DFT results

With HSE06@PBE, we obtain for InGa₂P₃ (indium gallium phosphide) (Imm2) a calculated bandgap of 2.10 eV.

Calculations on cadmium(II) sulfide (CdS) (P6₃/mmc) (biaxial ε_∥ = +2%, (11-20) plane) with HSE06@PBE yield a calculated bandgap of 1.17 eV. In experiments on unstrained CdS (greenockite, P63mc), the band gap is 2.4 eV.

With PBEsol0, we obtain for As₂In₆P₃Sb (P31m) (biaxial ε_∥ = +2%, (0001) plane) a calculated bandgap of 0.48 eV.

Calculations on K₃NaLi₄S₄ (potassium sodium lithium sulfide) (P-43m) (in the NaAg₃Li₄S₄ lattice) with LDA yield a calculated bandgap of 3.64 eV.

Calculations on cubic calcium difluoride with LDA yield a calculated bandgap of 7.33 eV. In the lab, it shows a band gap of 12.0 eV (approximate value).

With r2SCAN, we obtain for Mg2GeO4 (P-3m1) (+1% biaxial strain in the (0001) plane, other dimensions held) a calculated bandgap of 3.96 eV. Experimentally, Mg2GeO4 (spinel, Fd-3m) has an optical gap of 5.1 eV (film, spectroscopic ellipsometry).

Calculations on chalcopyrite magnesium silicon diphosphide (I-42d) with LDA yield a calculated bandgap of 1.24 eV. As measured, it has a band gap of 2.34 eV (chalcopyrite, UV-vis-NIR transmittance).

Calculations on cesium tin triiodide (CsSnI₃) (Pm-3m) (in the CsGeI₃ lattice) with r2SCAN yield a calculated bandgap of 0.00 eV.

With PBE, we obtain for AuAgSn₃ intermetallic (C2) (+4.5% axial strain in the [100] direction) a calculated bandgap of 0.00 eV.

Calculations on InPS₂Te₂ (C2) (biaxial ε_∥ = -1%, (001) plane) with HSE06@PBE yield a calculated bandgap of 0.99 eV.

Calculations on Ti₃CoSi₈ (titanium cobalt silicide) (Pm-3m) (in the CoNi₃Si₈ lattice) with WC yield a calculated bandgap of 0.00 eV.

With PBE, we obtain for BCOs (P6₃mc) a calculated bandgap of 0.00 eV.

Calculations on gallium(III) phosphide (GaP) (R-3m) with PBE yield a calculated bandgap of 0.88 eV. Experiment gives GaP (phase not stated) a band gap of 2.24 eV (indirect, approximate).

Calculations on ZrSi3O8 (Cmmm) with HSE03 yield a calculated bandgap of 4.54 eV.

Calculations on GeTeO4 (Cmmm) (on the lattice of ZrTeO4) with PBE+SOC yield a calculated bandgap of 0.17 eV.

With AM05, we obtain for TaNi3Cu3Ga (Pmmm) (at 4 GPa) a calculated bandgap of 0.00 eV.

With GW (G₀W₀@PBE), we obtain for Ga2AlSb3 (Imm2) a calculated bandgap of 0.82 eV.

Calculations on tungstic oxide (WO₃) (Cmcm) (applied [001]–[100] shear of +4.5%) with HSE06@PBE yield a calculated bandgap of 2.93 eV. In the lab, unstrained WO3 (P21/c) shows a band gap of 2.6 eV (bulk).

With HSE06@PBE, we obtain for InGaAl₂O₆ (indium gallium aluminum oxide) (R3) ((0001)-plane biaxial strain: +1.6%, cell clamped out of plane) a calculated bandgap of 4.20 eV.

Calculations on PbLi₂Sn intermetallic (Fm-3m) (applied [110]–[001] shear of +4.5%) with PBE0 yield a calculated bandgap of 0.00 eV.

With rev-vdW-DF2, we obtain for Co₂Pt₃Al₅ intermetallic (Cmmm) a calculated bandgap of 0.00 eV.

With HSE06@PBE, we obtain for indium(II) selenide (InSe) (Pnnm) (in the InS lattice) a calculated bandgap of 1.40 eV. Measurements on unstrained InSe (phase not stated) find a band gap of 1.3 eV (300 K).

Calculations on WMoSe₄ (tungsten molybdenum selenide) (P-3m1) with LDA yield a calculated bandgap of 0.81 eV. In the lab, Mo0.5W0.5Se2 (monolayer, P63/mmc) shows an optical gap of 1.57 eV (monolayer, 300 K, photoluminescence).

With PW91, we obtain for GeMg₂N₄Si (P2₁) a calculated bandgap of 3.52 eV.